DFT results

Q: What does PET-OMAD-S (machine-learned potential) give for In4AlP4Sb (space group #44) (ε_[010] = +1.5%, uniaxial)?
A: The mean atomic volume is 26 Å^3/atom.

Task: estimate the DFT (PBEsol) result for LiInS2 (space group P-4m2).
Answer: mean atomic volume 22 Å^3/atom
In experiments on LiInS2 (Pna21), the volume is 22.43 Å³/atom (diffraction).

Task: estimate the DFT (PBEsol) result for Zn6TiO8 (space group #225) (ε_[111] = +1.5%, uniaxial).
Answer: mean atomic volume 10 Å^3/atom

Task: estimate the DFT (r2SCAN) result for KLi5H4At2 (space group #21).
Answer: mean atomic volume 18 Å^3/atom

Q: What does DFT (PBEsol) give for Al2BP3 (space group #119)?
A: The mean atomic volume is 17 Å^3/atom.

Q: What does optB88-vdW give for Y2GaN3 (space group #71)?
A: The mean atomic volume is 13 Å^3/atom.

Q: What does hybrid DFT (HSE06) give for Gd2AsN (space group #123)?
A: The mean atomic volume is 21 Å^3/atom.

Task: estimate the PET-OMAD-S (machine-learned potential) result for MgPbSn2Te4 (space group #10).
Answer: mean atomic volume 30 Å^3/atom